Calculated properties

HSE06 gives K2NaAlF6 (Fm-3m) a calculated band gap E_g of 9.42 eV.

PBEsol gives epsilon-FeSi (P213) (at 6 GPa) (remark: doubtful: the gap is so narrow that the bands may be crossed or inverted) a calculated band gap E_g of 0.13 eV. Experimentally, FeSi (B20 (ε), P213) at ambient pressure has a band gap of 0.05 eV.

vdW-DF-cx predicts that half-Heusler HfNiSn (F-43m) (+1.2% biaxial strain in the (001) plane) has a calculated band gap E_g of 0.30 eV. As measured, HfNiSn (F-43m) has a band gap of 0.49 eV (roughly, above 200 K, from the activation of conduction, on a single crystal).

HSE06 gives cubic AlSb a calculated band gap E_g of 1.75 eV. As measured, it has a band gap of 1.6 eV (300 K).

PBE gives hafnium platinum silicide (HfPtSi) (F-43m) (-1.5% biaxial strain in the (111) plane) a calculated band gap E_g of 1.26 eV.

RPBE gives AlBP2 (R3m) a calculated band gap E_g of 0.52 eV.

PBE0 gives rutile GeO2 (P42/mnm) a calculated band gap E_g of 4.34 eV. When it is measured, the band gap is 4.68 eV (rutile, 10 K, optical absorption).

HSE06+D3(BJ) predicts that wurtzite InN (P63mc) (-2.4% biaxial strain in the (0001) plane, other dimensions held) has a calculated band gap E_g of 0.84 eV. In the lab, unstrained InN (P63mc) shows a band gap of 0.7 eV (photoluminescence).

PBE predicts that rock-salt SrS (Fm-3m) (+1.5% biaxial strain in the (001) plane) has a calculated band gap E_g of 2.45 eV. In experiments on unstrained SrS (rock salt, Fm-3m), the band gap is 4.3 eV (indirect).

PBE predicts that B3 AlAs (+1% uniaxial strain along [111], other dimensions held) has a calculated band gap E_g of 1.61 eV. When unstrained AlAs (F-43m) is measured, the band gap is 2.16 eV.

HSE06@PBE predicts that B2NP (P3m1) (+1.6% uniaxial strain along [1-100]) has a calculated band gap E_g of 1.06 eV.

GW (G0W0@PBE) predicts that zinc sulfide (ZnS) (F-43m) (on the lattice of ZnSe) has a calculated band gap E_g of 2.59 eV. When unstrained ZnS (cubic, F-43m) is measured, the band gap is 3.8 eV (single crystal).

HSE06 predicts that Cs2AgSbCl6 double perovskite (Fm-3m) has a calculated band gap E_g of 2.22 eV.

r2SCAN gives intermetallic TiAl2Ru3 (P4/mmm) a calculated band gap E_g of 0.00 eV.

optB86b-vdW gives tantalum vanadium carbide (TaVC) (P3m1) a calculated band gap E_g of 0.00 eV.

PBE+D3 predicts that AlBNP (R3m) (+3% shear strain between [1-100] and [0001]) has a calculated band gap E_g of 0.63 eV.

HSE06@PBE gives sodium oxide (Na2O) (Fm-3m) a calculated band gap E_g of 3.54 eV.

PBEsol+D3(BJ) predicts that Al2BAs3 (I-4m2) has a calculated band gap E_g of 0.81 eV.

GW (G0W0@PBE) gives zinc-blende BeS a calculated band gap E_g of 4.56 eV. When it is measured, the band gap is 5.5 eV.

LAK predicts that intermetallic AgMo3 (P4/mmm) has a calculated band gap E_g of 0.00 eV.

PBEsol predicts that tetragonal YC2 (I4/mmm) (at 3 GPa) has a calculated band gap E_g of 0.00 eV. As measured, YC2 (CaC2 type (C11a), body-centred tetragonal, I4/mmm) at ambient pressure has a band gap of 0 eV (a metal, no gap).

PBE predicts that Zr2CB (P-3m1) (on the lattice of Zr2CN) has a calculated band gap E_g of 0.00 eV.

HSE06 gives antifluorite Li2Te (Fm-3m) (+2.4% uniaxial strain along [111], other dimensions held) a calculated band gap E_g of 3.74 eV.

GLLB-SC gives cubic SrF2 (Fm-3m) a calculated band gap E_g of 12.94 eV.

PBE gives intermetallic Ir3Pt (Pm-3m) a calculated band gap E_g of 0.00 eV.

r2SCAN+D4 gives barium nitride (Ba2N) (R-3m) (+2.4% biaxial strain in the (0001) plane, other dimensions held) a calculated band gap E_g of 0.00 eV. In experiments on unstrained Ba2N (R-3m), the band gap is 0 eV (metallic, no gap).

r2SCAN gives indium gallium phosphide (InGa2P3) (I-4m2) (on the lattice of InAl2P3) a calculated band gap E_g of 1.65 eV.

PBEsol predicts that ordered InP0.5Sb0.5 (R3m) has a calculated band gap E_g of 0.00 eV.

revPBE gives intermetallic AlPt (Pm-3m) (on the lattice of ScPt) a calculated band gap E_g of 0.00 eV. When unstrained AlPt (cubic chiral B20 (FeSi type), P213) is measured, the band gap is 0 eV (metallic, no gap).

PBE predicts that bcc Nb (-1% uniaxial strain along [110]) has a calculated band gap E_g of 0.00 eV. In experiments on unstrained Nb (Im-3m), the band gap is 0 eV (a metal, no gap).

PBE predicts that La3Zn2Ag (P-3m1) has a calculated band gap E_g of 0.00 eV.

WC gives ordered Cd0.5Zn0.5Se (P-4m2) a calculated band gap E_g of 0.70 eV. As measured, Cd0.5Zn0.5Se (alloy, F-43m) has a band gap of 2.1 eV (experimental value quoted from Adachi's 2009 compilation).